DFT results

formula; symmetry; case; functional; remark; result; measured
tetragonal Zr-Cr-Al compound ZrCr2Al4; I4/mmm; -; SevenNet-l3i5 (machine-learned potential); -; "elastic stiffness constant C44 43.24 GPa; Poisson's ratio (Hill) 0.308; vL (polycrystal) 6.576 km s⁻¹; S-wave velocity of the polycrystalline material 3.462 km s⁻¹; elastic Debye temperature θD 466.7 K"; -
cubic ordered Cr3Sn0.75Si0.25; Fm-3; -; r2SCAN+rVV10; -; formation enthalpy 0.3 eV per atom; -
tetragonal La4Au6CuAgAl8; I-42m; -; GAM; -; "electronic density of states near the Fermi level (within about 0.4 eV) 0.608 states/eV per atom; formation energy referenced to the P-4m2 phases of La2Au3AgAl4 and La2Au3CuAl4 -2.125 meV atom⁻¹"; -
tetragonal YGe2TaO8; I-4; neutral Ta antisite on the Ge site (site 1 of 2), calculated in a cell of 24 atoms; DFT-HSE06; -; "theoretical largest energy gap near the Fermi level 4.059 eV; theoretical energy of the lowest unoccupied state relative to the highest occupied state 0.472 eV; net spin magnetisation per cell 1 Bohr magnetons; largest local spin magnetic moment μ_spin 0.596 Bohr magnetons"; -
cubic Zn-Al compound Zn7Al; Fm-3m; neutral Al vacancy defect, calculated in a cell of 32 atoms; r2SCAN+D3(BJ); doubtful; electronic density of states near the Fermi level (within about 0.4 eV) 0.311 states/eV per atom; -
tetragonal cesium mercury fluoride (Cs2HgF4); I4/mmm; -; DFT-HSE06; -; "cell length a 4.688 Å; unit-cell parameter c 14.57 Å"; a = 4.625 Å (single crystal, single-crystal diffraction)
monoclinic ordered Ga0.5Al0.5P; P2/m; neutral P antisite on the Ga site, 48-atom supercell, referenced to the pure elements; DFT (LDA); doubtful: it includes the strain energy of another functional's geometry; defect formation enthalpy ΔHf 1.9 eV; -
Mg2Cd2Zn3O7; R3m; neutral Cd vacancy (site 2 of 2), 42-atom cell; DFT-r2SCAN; -; "avg. 1NN radial relaxation around the defect (+ outward, − inward) 0.046 Å; largest displacement magnitude among host-lattice atoms 0.123 Å"; -
quadruple perovskite CaCu3Mn4O12; -; neutral Cu vacancy defect, 40-atom supercell, referenced to the pure elements; DFT-r2SCAN; doubtful: the cells may be in different spin or electronic states, so their differences needn't come from the stated change; defect formation enthalpy ΔHf 2.1 eV; -
monoclinic Ga7P3Sb4; Cm; neutral P vacancy defect (site 3 of 3), calculated in a cell of 42 atoms; DFT-r2SCAN; -; "avg. 1NN radial relaxation around the defect (+ outward, − inward) -0.570 Å; largest displacement magnitude among host-lattice atoms 2.292 Å"; -
orthorhombic Ba2SiO4; Pnma; substitutional Y on the Ba site (7-fold site), 1/8 substitution; DFT-r2SCAN; -; "theoretical largest energy gap near the Fermi level 5.199 eV; theoretical energy of the lowest unoccupied state relative to the highest occupied state 0.000 eV"; -
CsAgBr2; -; (100) film, about 10 Å thick, with Au for the outermost Ag; DFT-HSE06; -; EA 2.9 eV; -